First-principles data

[PBE+U] orthorhombic Ge3O8Pb (space group Cmmm): calculated VBM–CBM gap = 0.34 eV
[CHGNet 0.3.0 (machine-learned potential)] rhombohedral ruthenium cobalt silicide (RuCo3Si4) (space group R3), (0001)-plane biaxial strain: +0.75%: total energy per atom referenced to zero strain = 0.957 meV/atom, direction-averaged in-plane stress σip (positive for tension) = 1.790 GPa
[PBEsol] L12 Ni3Fe (space group Pm-3m): elastic tensor component C12 = 180.7 GPa, elastic tensor component C44 = 152.9 GPa, largest on-site spin moment = 2.832 μB, Poisson's ratio (Hill) = 0.289, polycrystalline longitudinal elastic wave velocity vl = 6.423 km/s, transverse sound velocity vt of the polycrystalline aggregate = 3.496 km/s [lab value: C12 148 GPa (298 K), C44 124 GPa (298 K), ordered moment 2.75 μB (for Fe, neutron diffraction)]
[PBE] tetragonal scandium gallium aluminum nitride (ScGaAl2N4) (space group P-42m): volume per atom = 12.0 Å³/atom
[LDA] HfTaC2 (space group P4/mmm), at 20 GPa: volume per atom = 10.7 Å³/atom
[PBE] cubic scandium indium nitride (ScIn3N4) (space group Pm-3m), uniaxially strained by +2.4% along [111], zero transverse strain: total energy per atom referenced to zero strain = 7.056 meV/atom, longitudinal stress in uniaxial tension (+) or compression (−) = 7.619 GPa
[r2SCAN] trigonal CdHg2SeTe2 (space group P3m1): Voigt–Reuss–Hill shear modulus = 13.55 GPa, isotropic Young's modulus in the Voigt–Reuss–Hill (VRH) scheme = 36.79 GPa, elastic tensor component C11 = 65.92 GPa, elastic tensor component C12 = 34.74 GPa, elastic tensor component C13 = 29.17 GPa, elastic tensor component C33 = 69.27 GPa
[PET-OMat-S (machine-learned potential)] rhombohedral titanium tungsten zirconium carbide (TiWZrC2) (space group R3m): elastic tensor component C44 = 103.7 GPa, Poisson's ratio (Hill) = 0.264, polycrystalline longitudinal elastic wave velocity vl = 6.392 km/s, transverse sound velocity vt of the polycrystalline aggregate = 3.618 km/s, Debye temperature from elastic constants = 510.8 K
[r2SCAN] vacancy-ordered double perovskite rubidium hexabromostannate(IV), biaxially strained by +3% in the (110) plane, cell otherwise fixed: total energy per atom referenced to zero strain = 4.921 meV/atom, direction-averaged in-plane stress σip (positive for tension) = 0.793 GPa
[PBEsol] hexagonal Co-Al compound Co2Al5 (space group P6_3/mmc), biaxially strained by +3% in the (0001) plane, cell otherwise fixed: calculated VBM–CBM gap = 0.00 eV
[PBE0@PBE] monoclinic O4SZn2 (space group P2/c), (001)-plane biaxial strain: -0.75%: calculated VBM–CBM gap = 4.33 eV
[PBEsol] NaCl-type cadmium(II) telluride: DOS near EF (about ±0.2 eV) = 0.442 states/eV per atom, average vF = 6.037 10⁵ m/s
[PET-MAD-S 1.6 (machine-learned potential)] orthorhombic AlIn3N3Sb (space group Pmm2): Voigt–Reuss–Hill shear modulus = 41.26 GPa, isotropic Young's modulus in the Voigt–Reuss–Hill (VRH) scheme = 109.1 GPa
[PBE] trigonal CN2Ti3 (space group P-3m1), (0001)-plane biaxial strain: +1.6%: DOS near EF (about ±0.2 eV) = 0.405 states/eV per atom, total energy per atom referenced to zero strain = 8.289 meV/atom, direction-averaged in-plane stress σip (positive for tension) = 8.586 GPa
[WC] orthorhombic iron orthoniobate (space group Cmmm), non-spin-polarized: relative energy vs. the run started from ferromagnetic order = 211.1 meV per Fe atom
[PBE] L12 zirconium trialuminide: crystal density = 4.135 g cm⁻³, average nearest-neighbor distance ⟨dNN⟩ = 2.902 Å, a-axis length = 4.104 Å, average distance from the Zr site to its 12 nearest neighbors = 2.902 Å [lab value: a = 4.05 Å (L12 (α′, metastable)); ZrAl3 (I4/mmm): density 4.098 g/cm³ (X-ray density)]
[PBE] monoclinic Cu-In compound Cu7In3 (space group C2): volume per atom = 15.0 Å³/atom [lab value: Cu7In3 (P-1): volume 14.67 Å³/atom (diffraction)]
[rSCAN] H2O2Zn, sheet: EA = 1.21 eV
[PBE+D3(BJ)] HfTe2 (space group P-3m1), +2.4% uniaxial strain along [0001], other dimensions held: minimum optical phonon frequency ω_min at the Γ point (imaginary modes negative) = 99.78 cm⁻¹
[LDA] ZrPtS4 (space group P2/m): electron effective mass m* = 0.40 m0
[Stillinger-Weber (force field)] trigonal HgSeTe2Zn2 (space group P3m1): elastic tensor component C44 = 19.58 GPa, Poisson's ratio (Hill) = 0.328, polycrystalline longitudinal elastic wave velocity vl = 3.501 km/s, transverse sound velocity vt of the polycrystalline aggregate = 1.771 km/s, Debye temperature from elastic constants = 194.0 K
[PBE+D3(BJ)] trigonal SSeTi (space group P3m1): DOS near EF (about ±0.4 eV) = 0.290 states/eV per atom
[LDA] rhombohedral indium(II) telluride (space group R3m): formation enthalpy = -0.28 eV/atom [lab value: InTe (I4/mcm): formation enthalpy -17.2 kcal/mol, or -0.373 eV/atom (298 K)]
[PBE+D3(BJ)] trigonal Al2O6SiZn (space group P-3m1): formation enthalpy = -2.38 eV/atom
[PBE] cubic ferrous sulfide (space group F-43m): volume per atom = 15.2 Å³/atom [lab value: FeS (P-62c): volume 15.10 Å³/atom (diffraction)]
[r2SCAN] anti-NiAs-type niobium mononitride, initial symmetry P63/mmc: bulk modulus = 334 GPa [lab value: NbN (hexagonal epsilon, P63/mmc): bulk modulus 373 GPa (ceramic, 300 K, ultrasonic measurements)]
[SevenNet-l3i5 (machine-learned potential)] wurtzite GaSb (space group P63mc), -2.4% uniaxial strain along [11-20]: total energy per atom referenced to zero strain = 2.364 meV/atom, longitudinal stress in uniaxial tension (+) or compression (−) = -1.045 GPa
[PBE+D3(BJ)] Bi2Sc2Se3Te3 (space group Cm): crystal density = 6.563 g cm⁻³, average nearest-neighbor distance ⟨dNN⟩ = 2.801 Å, a-axis length = 14.29 Å, cell length b = 3.892 Å, lattice parameter c = 10.27 Å, angle between the a and c axes of the conventional cell = 92.33 °
[LDA] cubic Mn-Ni compound MnNi3 (space group Pm-3m), (110)-plane biaxial strain: +0.8%: net spin moment = 0.99 μB per atom [lab value: unstrained Ni0.75Mn0.25 (Pm-3m): saturation moment per atom 1.02 μB (atomically ordered)]
[MACE-MPA-0 (machine-learned potential)] YAlO3 (space group R32): formation enthalpy = -3.24 eV/atom [lab value: YAlO3 (perovskite, Pnma): formation enthalpy -1813.4 kJ/mol (298 K)]
[EAM (force field)] orthorhombic Mg-Al compound MgAl2 (space group Fmmm): volume per atom = 18.1 Å³/atom
[HSE06@PBE] Au2HgS4Si, sheet: valence band maximum below the vacuum level = 6.04 eV